Simulation summary

| Crystal | Space group | System | Method | Result | measured |
|---|---|---|---|---|---|
| perovskite NdRhO3 | Pnma | - | r²SCAN | frequency ω of the strongest infrared-active mode 561 1/cm; intensity of the strongest IR band 748 km/mol; total infrared absorption intensity 3417 km/mol; maximum polar LO phonon wavenumber 628 1/cm | - |
| Li2S (lithium sulphide) | Pnma | - | r²SCAN | maximum polar LO phonon wavenumber 499 1/cm | - |
| WO(SO4)2 | P21/c | - | r2SCAN+rVV10 and r2SCAN | dimensionless Fröhlich coupling strength for electrons 7.54; hole–LO-phonon Fröhlich coupling α_h 8.09; average LO phonon energy 66 meV | - |
| K3BiO3 | I-43m | - | r²SCAN | vibrational free energy at 50 K 39 meV per atom; vibrational free energy at 100 K 35 meV per atom; vibrational free energy at 200 K 16 meV per atom; vibrational free energy at 298 K -13 meV per atom; vibrational free energy at 600 K -142 meV per atom; vibrational free energy at 1000 K -371 meV per atom | - |
| MgZnS2 | Cm | - | HSE | optical dielectric constant 4.37; refractive index n 2.09; birefringence Δn 0.037; optical reflectivity at photon energies below E_g 0.124; electronic polarizability 10.7 Å³ per formula unit | - |
| NASICON-type magnesium titanium phosphate | - | hole transport | r2SCAN with spin–orbit coupling | thermoelectric power (TEP) at 900 K with doping of 1e+18 per cubic centimetre 726 μV/K; thermoelectric power (TEP) at 900 K with doping of 1e+19 per cubic centimetre 528 μV/K; thermoelectric power (TEP) at 900 K with doping of 1e+20 per cubic centimetre 330 μV/K; thermoelectric power (TEP) at 900 K with doping of 1e+21 per cubic centimetre 136 μV/K | - |
| Cs2PdC2 | P-3m1 | at 300 K | r²SCAN | median group velocity of heat-carrying phonons along the direction of lowest thermal conductivity 1.1 km/s; median lifetime of heat-carrying phonons along the direction of lowest thermal conductivity 5.9 ps | - |
| RbGe3TaO9 | P-6c2 | - | r²SCAN | mean atomic volume 15.8 A^3/atom | volume = 15.51 Å³/atom (diffraction) |